Task: estimate the SCAN result for the (001) surface of ZrGeO4 (I41/a) (10.5 Å film).
Answer: theoretical energy band gap 4.4 eV

In experiments on bulk CaMnO3 (Pnma), the optical gap is 1.55 eV (at room temperature, from the onset of optical conductivity).
Q: What does DFT-PBE give for the (100) surface of CaMnO3 (Pnma) (8.0 Å film) (remark: not the ground state)?
A: The theoretical energy band gap is 0.2 eV.

When InP (F-43m) is measured, the band gap is 1.35 eV (300 K).
Q: What does PBE+D3 give for ZB InP?
A: The theoretical energy band gap is 0.4 eV.

Q: What does HSE06@PBE give for the TaNbO<sub>5</sub> (010) surface (P2<sub>1</sub>/m) (7.7 Å slab)?
A: The theoretical energy band gap is 4.3 eV.

In experiments on bulk ZnSb (orthorhombic, Pbca), the band gap is 0.5 eV (indirect).
Task: estimate the DFT-PBEsol result for the orthorhombic ZnSb (010) surface (3.8 Å slab).
Answer: theoretical energy band gap 0.9 eV

Task: estimate the DFT (LDA) result for ordered In<sub>0.5</sub>Ga<sub>0.5</sub>Se<sub>0.5</sub>Te<sub>0.5</sub> (R3m).
Answer: theoretical energy band gap 0.3 eV

Q: What does DFT-PBE give for KLaSn<sub>2</sub>O<sub>6</sub> (Amm2)?
A: The theoretical energy band gap is 1.1 eV.

Task: estimate the DFT-PBE result for the NbVO<sub>5</sub> (100) surface (Pmn2<sub>1</sub>) (3.7 Å slab).
Answer: theoretical energy band gap 2.4 eV

Q: What does HSE06@PBE give for ordered Cs<sub>2</sub>SiAs<sub>0.5</sub>P<sub>1.5</sub> (Cm)?
A: The theoretical energy band gap is 2.0 eV.

Q: What does r²SCAN+D3(BJ) give for the Au<sub>4</sub>Ag (001) surface (Immm) (7.4 Å slab)?
A: The theoretical energy band gap is 0.0 eV.

In the lab, bulk YN (Fm-3m) shows a band gap of 1.5 eV.
Q: What does HSE06@PBE give for the rock-salt YN (110) surface (Fm-3m) (6.9 Å slab)?
A: The theoretical energy band gap is 1.9 eV.

Experimentally, bulk HfGeTe4 (Cmc21) has a band gap of 0.6 eV (UV-vis-NIR absorption).
Task: estimate the DFT (LDA) result for the (110) surface of HfGeTe4 (Cmc21) (7.7 Å film).
Answer: theoretical energy band gap 0.6 eV

Task: estimate the DFT-PBEsol result for a (10-10)-oriented film of TaNb<sub>2</sub>N<sub>3</sub> (~7 Å slab cut parallel to the {11-20} planes of the hexagonal parent structure).
Answer: theoretical energy band gap 0.0 eV

Experimentally, C (phase not stated) has a band gap of 5.4 eV.
Q: What does HSE06@PBE give for C (Ia-3)?
A: The theoretical energy band gap is 3.5 eV.

When bulk Al2O3 (corundum (alpha), R-3c) is measured, the optical gap is 8.8 eV (300 K, optical spectroscopy).
Q: What does DFT (LDA) give for the Al<sub>2</sub>O<sub>3</sub> (11-20) surface (R-3) (9.7 Å slab)?
A: The theoretical energy band gap is 3.6 eV.

As measured, bulk Sn (α (gray tin), Fd-3m) has a band gap of 0.0 eV (zero-gap).
Task: estimate the r²SCAN+rVV10 result for the (111) surface of α-Sn (Fd-3m) (7.6 Å film, hydrogen-capped).
Answer: theoretical energy band gap 0.5 eV

Q: What does DFT-PBEsol give for a (100)-oriented film of TiO<sub>2</sub> (film thickness ~14 Å)?
A: The theoretical energy band gap is 2.2 eV.

Task: estimate the hybrid DFT (HSE06) result for Cs2Pb2Cl3I3 (Pmmm).
Answer: theoretical energy band gap 1.9 eV

Q: What does DFT (r2SCAN) give for ordered Cd<sub>0.5</sub>Mg<sub>0.125</sub>Zn<sub>0.375</sub>Te (I-4m2)?
A: The theoretical energy band gap is 1.5 eV.

Q: What does DFT-PBEsol give for a sheet of TaW3S8?
A: The theoretical energy band gap is 0.0 eV.

As measured, bulk ZnGeAs2 (I-42d) has a band gap of 1.15 eV.
Q: What does DFT (LDA) give for the (110) surface of chalcopyrite ZnGeAs2 (I-42d) (5.9 Å film)?
A: The theoretical energy band gap is 0.0 eV.

Q: What does DFT-PBEsol give for the (101) surface of Bi2O2Se (I4/mmm) (11.1 Å film)?
A: The theoretical energy band gap is 1.3 eV.

Task: estimate the DFT (LDA) result for BiSbTe<sub>3</sub> (C2/m).
Answer: theoretical energy band gap 0.2 eV

Experimentally, SiO2 (amorphous, fused silica) has a band gap of 9.0 eV (298 K).
Q: What does HSE06@PBE give for SiO2 (P6422)?
A: The theoretical energy band gap is 7.4 eV.